crystal; space group; theory; remark; result; experiment
Li2EuSiS4; #121; r2SCAN meta-GGA; the magnetic order is undecided; "maximum on-site magnetic moment 6.88 μ_B; μ_0M_s 0.51 T; FM stabilisation energy against the most favourable competing order 0.0 meV per magnetic atom"; -
WMoO4; #65; r²SCAN+U; -; "maximum on-site magnetic moment 1.74 μ_B; μ_0M_s 0.66 T; FM stabilisation energy against the most favourable competing order 18 meV per magnetic atom"; -
CaCo2Si3; #139; r2SCAN meta-GGA; the magnetic order is undecided; "maximum on-site magnetic moment 0.17 μ_B; μ_0M_s 0.02 T; magnitude of the spin polarisation of the Fermi-level density of states 2 %; FM stabilisation energy against the most favourable competing order 1 meV per magnetic atom"; -
TbFe6Ge6; #63; r2SCAN meta-GGA; 4f moments left out; "maximum on-site magnetic moment 2.56 μ_B; μ_0M_s 0.00 T; magnitude of the spin polarisation of the Fermi-level density of states 0.00 %; FM stabilisation energy against the most favourable competing order -13 meV per magnetic atom"; -
FePt2; I41/amd; r2SCAN meta-GGA; -; "maximum on-site magnetic moment 3.41 μ_B; μ_0M_s 1.08 T; magnitude of the spin polarisation of the Fermi-level density of states 32 %; FM stabilisation energy against the most favourable competing order 12 meV per magnetic atom"; -
L21 Co2TiAl; -; r2SCAN meta-GGA; -; "maximum on-site magnetic moment 1.12 μ_B; μ_0M_s 0.00 T; magnitude of the spin polarisation of the Fermi-level density of states 0.00 %; FM stabilisation energy against the most favourable competing order -24 meV per magnetic atom"; ordered moment 0.35 μB (for Co), saturation moment per atom 0.177 μB (at 4.2 or 5 K)
PdIr2F9; #150; r2SCAN meta-GGA; -; "maximum on-site magnetic moment 1.33 μ_B; μ_0M_s 0.21 T; FM stabilisation energy against the most favourable competing order 6 meV per magnetic atom"; -
Li2VF6; #136; r2SCAN meta-GGA; the magnetic order is undecided; "maximum on-site magnetic moment 0.77 μ_B; μ_0M_s 0.13 T; FM stabilisation energy against the most favourable competing order 0.0 meV per magnetic atom"; -
Egyptian blue; #130; r²SCAN+U; the magnetic order is undecided; "maximum on-site magnetic moment 0.74 μ_B; μ_0M_s 0.06 T; FM stabilisation energy against the most favourable competing order 0.0 meV per magnetic atom"; -
Ti6Ni7; #139; r2SCAN meta-GGA; -; "maximum on-site magnetic moment 0.56 μ_B; μ_0M_s 0.00 T; magnitude of the spin polarisation of the Fermi-level density of states 0.00 %; FM stabilisation energy against the most favourable competing order -15 meV per magnetic atom"; -
Er5Bi2; #63; r²SCAN+rVV10; "4f moments left out; the magnetic order is undecided"; "maximum on-site magnetic moment 0.20 μ_B; μ_0M_s 0.01 T; magnitude of the spin polarisation of the Fermi-level density of states 6 %; FM stabilisation energy against the most favourable competing order 0.0 meV per magnetic atom"; -
MgFeGaO4; #91; r²SCAN+U; -; "maximum on-site magnetic moment 4.00 μ_B; μ_0M_s 0.00 T; FM stabilisation energy against the most favourable competing order -8 meV per magnetic atom"; -
GdMnSi; #129; r²SCAN+rVV10; the magnetic order is undecided; "maximum on-site magnetic moment 7.29 μ_B; μ_0M_s 1.56 T; magnitude of the spin polarisation of the Fermi-level density of states 12 %; FM stabilisation energy against the most favourable competing order -124 meV per magnetic atom"; saturation moment per atom 1.7 μB (PbFCl type, 77 K, magnetisation)
CaCr(PO4)2; #12; r²SCAN+U; the magnetic order is undecided; "maximum on-site magnetic moment 1.79 μ_B; μ_0M_s 0.17 T; FM stabilisation energy against the most favourable competing order 0.0 meV per magnetic atom"; -
MnCo5Ga2; I4/mmm; r2SCAN meta-GGA; the magnetic order is undecided; "maximum on-site magnetic moment 3.26 μ_B; μ_0M_s 1.31 T; magnitude of the spin polarisation of the Fermi-level density of states 40 %; FM stabilisation energy against the most favourable competing order 4 meV per magnetic atom"; -
L21 Fe2MnGe; -; r2SCAN meta-GGA; -; "maximum on-site magnetic moment 2.95 μ_B; μ_0M_s 0.00 T; magnitude of the spin polarisation of the Fermi-level density of states 0.00 %; FM stabilisation energy against the most favourable competing order -110 meV per magnetic atom"; Fe2MnGe (hexagonal DO19, P63/mmc): saturation moment per atom 1.255 μB (5 K, vibrating sample magnetometry)